1. carobbiite (KF), under biaxial strain of +1.5% in the (001) plane: DFT (PBEsol) (remark: without LO-TO splitting) top optical phonon 194 cm-1; vs expt.: unstrained KF (Fm-3m): highest zone-centre phonon 185.8 cm⁻¹
2. Pd2GeSi (space group P4/mmm): r2SCAN meta-GGA (remark: without LO-TO splitting) top optical phonon 323 cm-1